{"compound": "pyrochlore lutetium titanate", "system": "substitutional tungsten impurity at the titanium site (WTi), substituted fraction x = 1/8", "method": "r²SCAN", "lattice parameter a [Å]": 10.02, "mean dopant-site bond length (CN = 6) [Å]": 1.994, "volumetric strain based on volume per atom [%]": 0.677}
{"compound": "Bi₂GeSnTe₅", "space_group": "R3m", "method": "r²SCAN+rVV10", "lattice parameter a [Å]": 4.324, "unit cell dimension c [Å]": 54.95}
{"compound": "ordered ScSBr₀.₅I₀.₅", "system": "2D sheet", "method": "r²SCAN", "lattice parameter a [Å]": 3.846, "unit-cell parameter b [Å]": 5.086, "vertical height h between the lowest and highest atoms [Å]": 6.059}
{"compound": "CaPbSn2O6", "space_group": "Amm2", "method": "HSE06", "lattice parameter a [Å]": 3.776, "unit-cell parameter b [Å]": 7.705, "unit cell dimension c [Å]": 9.847}
{"compound": "Au₃CaZn₃", "system": "(0001) surface slab, approximately 10 Å thick, indexed in the unit cell of the ordered structure", "method": "PBEsol", "lattice parameter a [Å]": 8.278, "nearest-neighbor distance averaged over all atoms [Å]": 2.597, "vertical height h between the lowest and highest atoms [Å]": 9.114}
{"compound": "Cu₂MgZn₄", "space_group": "I4/mmm", "system": "substitutional indium impurity at the magnesium site (InMg), substituted fraction x = 1/4", "method": "r²SCAN", "lattice parameter a [Å]": 6.404, "unit cell dimension c [Å]": 4.902, "mean dopant-site bond length (CN = 20) [Å]": 3.155, "volumetric strain based on volume per atom [%]": 1.141}
{"compound": "As₁₇Ga₁₂In₆Te", "space_group": "R3m", "method": "r²SCAN", "lattice parameter a [Å]": 12.44, "unit cell dimension c [Å]": 20.31}
{"compound": "HfMoN", "space_group": "P4/nmm", "method": "r²SCAN", "lattice parameter a [Å]": 3.179, "unit cell dimension c [Å]": 7.802}
{"compound": "Nb₂TaZr", "space_group": "P4/mmm", "method": "r²SCAN", "lattice parameter a [Å]": 3.337, "unit cell dimension c [Å]": 6.912}
{"compound": "ordered Al₀.₂Sc₀.₈N", "space_group": "R-3m", "method": "r²SCAN", "lattice parameter a [Å]": 3.132, "unit cell dimension c [Å]": 38.23}
{"compound": "ordered GaSe₀.₇₅S₀.₂₅", "space_group": "Cm", "method": "r²SCAN+D3(BJ)", "lattice parameter a [Å]": 16.05, "unit-cell parameter b [Å]": 3.712, "unit cell dimension c [Å]": 6.422, "mass per unit volume [g/cc]": 4.796, "nearest-neighbor distance averaged over all atoms [Å]": 2.405, "conventional unit cell angle β [deg]": 97.56}
{"compound": "lithium cyanamide (Li₂CN₂)", "space_group": "I4/mmm", "method": "r²SCAN", "lattice parameter a [Å]": 3.643, "unit cell dimension c [Å]": 8.715, "mass per unit volume [g/cc]": 1.548, "nearest-neighbor distance averaged over all atoms [Å]": 1.559, "closest atom–atom distance [Å]": 1.230, "lab value": "a = 3.687, c = 8.668 Å (X-ray diffraction), density 1.51 g/cm³ (tetragonal)"}